Ag8SnSe6 [Pmn21]; PBE+D3 (remark: it relaxed far from the starting structure); volume: 22.3 Å³/atom; vs observed: volume 22.80 Å³/atom (diffraction)
CeCu2Si2 [I4/mmm, No. 139]; r2SCAN+D4; bulk modulus: 117 GPa; vs observed: bulk modulus 120 GPa
BiEuO9W2 [Pnma, No. 62]; revPBE+D3; net moment: 0.46 μB/atom
YAP (yttrium monoaluminate); DFT (r2SCAN); energy of formation: -3.65 eV/atom; vs observed: formation enthalpy -1813.4 kJ/mol (perovskite, 298 K)
orthorhombic indium orthovanadate; revPBE; isotropic shear modulus: 39.4 GPa; isotropic Young's modulus: 101 GPa; isotropic Poisson's ratio: 0.276; elastic constant C11: 182 GPa; elastic constant C12: 57.8 GPa; elastic constant C13: 59.3 GPa
rhombohedral BiFeO3 [R3c]; vdW-DF-cx; isotropic shear modulus: 40.1 GPa; isotropic Young's modulus: 108 GPa; isotropic Poisson's ratio: 0.347; elastic constant C11: 225 GPa; elastic constant C12: 136 GPa; elastic constant C13: 62.4 GPa; vs observed: C11 215 GPa (by acoustic pump-probe spectroscopy, on a single crystal)
Li (metallic lithium) [Im-3m, No. 229]; r2SCAN+rVV10; elastic constant C33: 14.4 GPa; elastic constant C44: 11.1 GPa; elastic constant C66: 11.1 GPa; vs observed: C44 9.6 GPa (single crystal)
epsilon-iron monosilicide [P2_13, No. 198]; PET-OMat, Reuss's bound at 300 K, on a structure that the potential relaxed and DFT didn't; bulk modulus: 207 GPa; vs observed: bulk modulus 168.9 GPa (ultrasonic interferometry with synchrotron X-rays)
RbCoF3 (rubidium cobalt trifluoride) [Pm-3m, No. 221]; r2SCAN+D4 (remark: with PBEsol+U's ε∞); highest phonon at Γ with LO-TO splitting: 471 cm⁻¹
BaZnF4 (barium zinc fluoride) [Cmc2_1, No. 36]; hybrid DFT (HSE06); bulk modulus: 61 GPa
LiLuF4 [I41/a]; HSEsol; bulk modulus: 94 GPa; vs observed: bulk modulus 85 GPa (tetragonal I4_1/a, Birch-Murnaghan fit to experimental P-V data)
P2S6Sn [R3, No. 146]; PBE0; energy of formation: -0.33 eV/atom
zirconium tin carbide MAX phase; DFT (LDA); energy of formation: -0.89 eV/atom
MnSiO3 [P21/c]; r2SCAN+D3, Reuss's bound, as under hydrostatic pressure (remark: D3 may have made this false); bulk modulus: 75 GPa; vs observed: bulk modulus 102 GPa (clinopyroxene P21/c)
AuLa [Pnma, No. 62]; vdW-DF2; energy of formation: -0.99 eV/atom
Heusler GeMnRh2; revTPSS; energy of formation: -0.52 eV/atom
K4Nb6O17 [Pna21]; RPBE; calculated least direct gap: 2.82 eV; vs observed: band gap 3.4 eV (layered structure)
beta-MnS [F-43m]; hybrid DFT (HSE06) (remark: in its own antiferromagnetic order); net moment: 0.00 μB/atom
ferroelectric sodium nitrite; DFT (r2SCAN); lattice constant a: 3.481 Å; lattice constant b: 5.376 Å; lattice constant c: 5.501 Å; vs observed: a = 3.518, b = 5.382, c = 5.535 Å (120 K, on the paper's own axes)
tellurobismuthite (dibismuth tritelluride), lattice parameters and atomic positions from r2SCAN+rVV10; PBE0; calculated least direct gap: 1.38 eV; vs observed: smallest direct gap 0.18 eV
Mn2ZnAs2 [P-3m1]; rev-vdW-DF2; volume: 17.6 Å³/atom; vs observed: volume 19.13 Å³/atom (diffraction)
Ba3Cr2O8 (barium chromate(V)) [R-3m, No. 166]; hybrid DFT (HSE06); energy of formation: -2.46 eV/atom
rhombohedral titanous fluoride [R-3c, No. 167]; RPBE; volume: 15.9 Å³/atom; vs observed: volume 14.53 Å³/atom (diffraction)
LiAlSi2O6 [C2/c]; B3LYP; bulk modulus: 135 GPa; vs observed: bulk modulus 145 GPa (resonant ultrasound spectroscopy)
olivine S4Tm2Zn, geometry: r2SCAN; G0W0 from HSE06 (remark: 4f levels left out); calculated least direct gap: 4.25 eV; vs observed: band gap 3.6 eV (olivine type)
KI (potassium iodide) [Fm-3m, No. 225]; r2SCAN+rVV10; energy of formation: -1.69 eV/atom; vs observed: formation enthalpy -1.7 eV/atom (NaCl type, 298 K)
B11Ba4FO20 [Cmc2_1, No. 36]; rev-vdW-DF2; lattice constant a: 18.895 Å; lattice constant b: 10.696 Å; lattice constant c: 8.633 Å; vs observed: a = 18.811, b = 10.715, c = 8.603 Å (296 K, diffraction, on the paper's own axes)
chalcopyrite cadmium silicon diphosphide, geometry: r2SCAN; r2SCAN0; calculated band gap: 2.80 eV; vs observed: band gap 2.2 eV
Mo2N [I41/amd]; MS2; elastic constant C33: 431 GPa; elastic constant C44: 42.1 GPa; elastic constant C66: 161 GPa
löllingite-type ruthenium diarsenide; r2SCAN+D3; volume: 16.6 Å³/atom; vs observed: volume 16.61 Å³/atom (diffraction)
B2 ruthenium monoaluminide [Pm-3m, No. 221]; SCAN; elastic constant C33: 378 GPa; elastic constant C44: 139 GPa; elastic constant C66: 139 GPa
CsGdHgSe3 [Cmcm]; DFT (r2SCAN); volume: 32.4 Å³/atom; vs observed: volume 30.58 Å³/atom (153 K, diffraction)